Calculated properties

Calculations on PPbSe₃ (space group P2₁/c) with DFT (PBE) yield a ρ_calc of 5.753 g/cm³, a mean distance to the closest neighbouring atom of 2.399 Å, a unit-cell edge length a of 7.152 Å, a b lattice parameter of 7.812 Å, a length of lattice vector c of 11.95 Å and a ∠(a, c) of the conventional cell of 124.7 °. In the lab, PPbSe3 (P21/c) shows a density of 6.14 g/cm³ and a = 6.91, b = 7.66, c = 11.819 Å (on the paper's own axes).
Calculations on CdMgS₂ (space group I4̄2d) with DFT (PBEsol) yield a stiffness matrix element C33 of 74.10 GPa and a stiffness matrix element C44 of 26.25 GPa.
Calculations on AsIn₂P (space group R3m) (+3% uniaxial deformation along [112̄0]) with MACE-MPA-0 (machine-learned potential) yield a V/N of 28.4 Å3/atom.
Calculations on MgLi2P (space group Pnma) with DFT (PBEsol) yield a ΔEf of -0.50 eV per atom.